{"compound": "monoclinic Mo₃TaSe₆Te₂", "space_group": "Cm, monoclinic", "system": "+2% [100] uniaxial strain", "method": "HSE06+D3(BJ)", "density of states within about 0.4 eV of the Fermi energy [states/eV per atom]": 0.306}
{"compound": "monoclinic W₃MoSSe₇", "space_group": "Cm, monoclinic", "method": "rev-vdW-DF2", "E_form [eV per atom]": -0.64}
{"compound": "orthorhombic HgAg₂GeSe₄", "space_group": "Pmn2₁, orthorhombic", "system": "(001) in-plane biaxial strain of +1%", "method": "PBEsol", "strain energy E_s [meV atom⁻¹]": 1.191, "mean biaxial stress (tension positive) [GPa]": 0.782}
{"compound": "monoclinic C₂H₆Zn", "space_group": "P2₁/c, monoclinic", "system": "external pressure of 1 GPa", "method": "B3LYP", "computed smallest direct gap [eV]": 6.038}
{"compound": "trigonal Zr₃HfSb₂P₂", "space_group": "P3m1, trigonal", "system": "(101̄0) plane strained biaxially by -1.5%, remaining dimensions unchanged", "method": "HSE06", "density of states within about 0.2 eV of the Fermi energy [states/eV per atom]": 0.182, "strain energy E_s [meV atom⁻¹]": 9.038, "mean biaxial stress (tension positive) [GPa]": -4.816}
{"compound": "hexagonal NiPtCo₄", "space_group": "P6̄m2, hexagonal", "method": "HSE06", "E_form [eV per atom]": -0.21}
{"compound": "tetragonal AmOCl", "space_group": "P4/nmm, tetragonal", "system": "+1.5% [110] uniaxial strain", "method": "HSE06", "average volume per atom [Å3/atom]": 18.4, "experiment": "unstrained AmOCl (P4/nmm): volume = 18.08 Å³/atom (diffraction)"}
{"compound": "hexagonal NiTi₆S₂", "space_group": "P6̄2m, hexagonal", "method": "PET-OMat-S (machine-learned potential)", "E_form [eV per atom]": -0.77}
{"compound": "rhombohedral CuRb₂Cs₃SbP", "space_group": "R3m, rhombohedral", "method": "GW (G0W0 from HSE06)", "computed bandgap energy [eV]": 2.02}
{"compound": "CrMnPd6", "space_group": "P4/mmm", "method": "PET-OMat-S (machine-learned potential)", "remark": "without LO-TO splitting", "highest optical phonon frequency at Γ [cm^-1]": 211}
{"compound": "Ba3Ag2Sb4", "space_group": "C2/m", "method": "HSE06", "E_form [eV per atom]": -0.83}
{"compound": "orthorhombic NbScO₄", "space_group": "Cmmm, orthorhombic", "system": "uniaxial ε_[100] = +1.6%, ε_⊥ = 0", "method": "DSH", "computed bandgap energy [eV]": 4.23, "experiment": "unstrained NbScO4 (monoclinic wolframite-type, P2/c): band gap = 4.8 eV (powder, UV-vis diffuse reflectance)"}
{"compound": "CuCdGe2As4", "space_group": "I-4", "method": "MACE-MPA-0 (machine-learned potential)", "bulk modulus B [GPa]": 57}
{"compound": "trigonal W₃TaS₅Te₃", "space_group": "P3m1, trigonal", "method": "r²SCAN+D3(BJ)", "unit cell dimension a [Å]": 3.339, "c [Å]": 25.94, "calculated density [g/cc]": 8.457, "average nearest-neighbor distance ⟨d_NN⟩ [Å]": 2.506}
{"compound": "orthorhombic PbH₃Br", "space_group": "Cmc2₁, orthorhombic", "method": "HSE06+D3", "computed smallest direct gap [eV]": 4.423, "harmonic average of the effective mass of holes over crystal directions [m₀]": 1.250}
{"compound": "VCrIr6", "space_group": "P4/mmm", "method": "PBEsol", "minimum optical phonon frequency ω_min at the Γ point (imaginary modes negative) [cm^-1]": 107.7}